{"compound": "HgAl4", "space_group": "P2_1/m", "method": "DFT-r2SCAN", "atomic volume [Å³ per atom]": 18.0}
{"compound": "Al2Se3", "space_group": "Cc", "method": "DFT-r2SCAN", "atomic volume [Å³ per atom]": 25.2, "lab value": "volume 24.63 Å³/atom (diffraction)"}
{"compound": "(010)-oriented vanadium dioxide fluoride surface", "space_group": "P2_12_12_1", "method": "r2SCAN+rVV10", "specific surface energy [J/m^2]": 0.19}
{"compound": "Ni7In2GaN2", "space_group": "Amm2", "method": "revTPSS", "crystallographic density Dx [g/cm3]": 8.96, "total density of states (TDOS) at EF [per eV per atom]": 0.34}
{"compound": "(11-22)-oriented Zr5Sn3O surface", "space_group": "P6_3/mcm", "method": "DFT-r2SCAN", "work function [eV]": 3.80}
{"compound": "Y5Ge2Sb2", "space_group": "Cmce", "method": "r2SCAN+rVV10", "crystallographic density Dx [g/cm3]": 5.85, "E_compound − E_competing phases [meV atom⁻¹]": 7, "atomization energy per atom [eV atom⁻¹]": 5.10, "total density of states (TDOS) at EF [per eV per atom]": 0.77}
{"compound": "(100)-oriented Pd5B2 surface", "space_group": "C2/c", "system": "slab: large", "method": "BEEF-vdW, on RPBE's structures", "BEEF-vdW hydrogen adsorption energy E_ads [eV]": -0.03, "BEEF-vdW sulfur adsorption energy E_ads [eV]": -1.18, "BEEF-vdW adsorption energy of H relative to that of S [eV]": 1.14}
{"compound": "Ca16BiSi7O31F", "space_group": "P1", "method": "PBE0", "crystallographic density Dx [g/cm3]": 3.28, "E_compound − E_competing phases [meV atom⁻¹]": 42}
{"compound": "orthorhombic iron(III) molybdate", "system": "element: O, u: Fe 3.5", "method": "r2SCAN+U with 3.5 eV on Fe", "formation energy of a surface O vacancy [eV]": 3.39}
{"compound": "Mg4CrN4Se", "space_group": "I-4", "system": "Li incorporated on the Mg sublattice (Li_Mg)", "method": "the study of a defect (r2SCAN+rVV10, against HSE06's band edges, with one trapped carrier's self-interaction removed)", "ΔHf of the defect at EF = E_VBM + Eg/2 in its most favorable growth limit [eV]": 1.43, "acceptor-related emission peak energy [eV]": 1.69}
{"compound": "NH4C2HO4N6", "space_group": "P21/c", "method": "derived from HSE06, and from the study of self-trapping (r2SCAN+rVV10, with the carrier's self-interaction removed), with any spin-orbit correction", "calculated energy gap, corrected for any spin-orbit coupling, minus the depth of the self-trapped hole (STH) state measured from the VBM [eV]": 2.15}
{"compound": "CdGe2O5", "space_group": "C2/c", "method": "DFT-r2SCAN", "crystallographic density Dx [g/cm3]": 6.20, "atomization energy per atom [eV atom⁻¹]": 4.58}
{"compound": "Be2SiC2", "space_group": "P6_3cm", "method": "DFT-r2SCAN", "bulk modulus B [GPa]": 207}
{"compound": "eta-MgZn2", "method": "DFT-r2SCAN", "bulk modulus B [GPa]": 76, "lab value": "bulk modulus 59.4 GPa (C14)"}
{"compound": "Li2TeO4", "space_group": "C2/c", "method": "r2SCAN+rVV10", "atomic volume [Å³ per atom]": 10.6, "lab value": "Li2TeO4 (P4122): volume 10.82 Å³/atom (diffraction)"}
{"compound": "(010)-oriented GeMoO4 surface", "space_group": "P2_12_12", "method": "r2SCAN+U", "specific surface energy [J/m^2]": 1.36}